LiTaO3 (P4/mbm) was studied in PBE (remark: doubtful), where its hole eff. mass (directional harmonic avg.) equals 1.814 m₀. SrMn3Ge4O12 (#204) was studied in PBE+U, where its ΔH_f equals -2.2 eV atom⁻¹. Within CHGNet 0.3.0 (machine-learned potential), NbSi6C7 (#160) ((0001) plane strained biaxially by +1%) is found to have a strain energy of 2.123 meV atom⁻¹ and an avg. in-plane stress (+ = tension) of 3.119 GPa. Hf3TiAl2C2 (#164) ((0001) plane strained biaxially by +0.75%) was studied in r2SCAN, where its average volume per atom equals 16 Å³/atom. V2Ru2O7 (#227) was studied in PBE+U, where its largest single-site spin moment (m_max) equals 2.020 μB. Within PBE, Mn2CoNi (#47) ((100) plane strained biaxially by +2.25%) is found to have a near-Fermi-level density of states (DOS, window half-width ≈ 0.4 eV) of 1.231 states/eV per atom, a spin polarization ratio near the Fermi energy of -27.15 %, a largest single-site spin moment (m_max) of 2.746 μB, a strain energy of 4.668 meV atom⁻¹ and an avg. in-plane stress (+ = tension) of 4.417 GPa. Within PBEsol, Ag4PdNiSn2 (P-4m2) is found to have an average volume per atom of 17 Å³/atom. As3SbSeTe5 (Cm) was studied in PET-OMat-S (machine-learned potential) (remark: without LO-TO splitting), where its maximum zone-center phonon frequency (no LO-TO splitting) equals 208 cm-1. Within LAK, La3YO6 (#156) is found to have a calculated E_g^dir of 4.517 eV. Within BLYP, TlBPAs (#160) is found to have a DOS at the Fermi level of 0.138 states/eV per atom. In the lab, BN (hexagonal (h-BN), P63/mmc) shows a smallest direct gap of 6.45 eV (film, doped, 300 K, photocurrent excitation spectroscopy). BN (F-43m) was studied in vdW-DF-cx, where its calculated E_g^dir equals 8.791 eV. Within PET-OMat-S (machine-learned potential), Al4P2AsSb (#25) ((010) plane strained biaxially by -3%) is found to have an average volume per atom of 23 Å³/atom. Sc2Pd3Al3 (#115) was studied in MACE-MPA-0 (machine-learned potential), where its compression modulus equals 114 GPa. Within PBE+U, GdNi9As5 (#194) is found to have a largest single-site spin moment (m_max) of 6.940 μB. Within PBE, theta-aluminum oxide ((001) plane strained biaxially by +3%) is found to have an electron effective mass of 0.35 m₀. GaAlBN3 (#156) was studied in LDA, where its calculated band gap equals 2.8 eV. Within PBE0, ilmenite-type MnSnO3 (R-3) (+1.5% uniaxial strain along [1-100]) is found to have a calculated band gap of 3.0 eV. Co2Ni3Cu2 (#160) ((0001) plane strained biaxially by -1%) was studied in PBE, where its net spin moment equals 0.7 μ_B/atom. Within PBEsol, orthorhombic platinum silicide ((001) plane strained biaxially by +1%) is found to have a near-Fermi-level density of states (DOS, window half-width ≈ 0.2 eV) of 0.240 states/eV per atom. Within PBEsol, NbWTi2O8 (#10) ((010) plane strained biaxially by +1%) is found to have a near-Fermi-level density of states (DOS, window half-width ≈ 0.4 eV) of 0.475 states/eV per atom, a strain energy of 2.420 meV atom⁻¹ and an avg. in-plane stress (+ = tension) of 4.087 GPa. BaPbO2 (#166) was studied in MACE-MPA-0 (machine-learned potential), where its elastic modulus C44 equals 3.09 GPa, its Poisson's ratio (Voigt–Reuss–Hill average) equals 0.398, its polycrystalline longitudinal elastic wave velocity v_l equals 2.805 km/s, its v_t (polycrystal) equals 1.154 km/s and its elastic Debye temperature θ_D equals 133.7 K. In5AlP6 (#8) (uniaxial strain ε = +1.5% along [001]) was studied in RPBE, where its electron effective mass equals 0.09 m₀. Within LAK, PbZnS2 (#166) (under 2 GPa) is found to have an average volume per atom of 21 Å³/atom. When Rh (Fm-3m) is measured, the bulk modulus is 270.4 GPa (298 K, isothermal). face-centered cubic rhodium metal was studied in GFN1-xTB (tight binding), where its compression modulus equals 194 GPa. Within r2SCAN, Ca2TiTaO6 (#87) (remark: doubtful: it includes the strain energy of another functional's geometry) is found to have a ΔH_f of -3.3 eV atom⁻¹. A nanosheet of Bi2Se2Te (biaxial strain ε_∥ = -0.8%) was studied in CHGNet 0.3.0 (machine-learned potential) (remark: without LO-TO splitting), where its maximum zone-center phonon frequency (no LO-TO splitting) equals 107 cm-1. Within LDA, Na3SbSeS3 (R3m) (-2.25% biaxial strain in the (0001) plane, other dimensions held) is found to have a hole eff. mass (directional harmonic avg.) of 0.825 m₀. Measurements on AlAs (F-43m) at ambient pressure find a volume of 22.67 Å³/atom (diffraction). B3 aluminum arsenide (under 4 GPa) was studied in PBE, where its average volume per atom equals 22 Å³/atom. Within PBE+D3(BJ), InS (indium monosulfide) (#12) ((001) plane strained biaxially by -0.5%) is found to have a hole eff. mass (directional harmonic avg.) of 0.327 m₀, a strain energy of 0.297 meV atom⁻¹ and an avg. in-plane stress (+ = tension) of -0.407 GPa. Cs2RbVF7 (#127) was studied in PBE+U, where its unit-cell edge length a equals 8.563 Å and its c-axis length equals 6.280 Å. TiNbVN3 (P-6m2) (P-6m2 order with 0% unlike pairs) was studied in PET-OMat-S (machine-learned potential), where its energy relative to the P3m1 ordering equals 14.30 meV atom⁻¹. NbRuN2 (P-6) was studied in MACE-MPA-0 (machine-learned potential), where its average volume per atom equals 11 Å³/atom.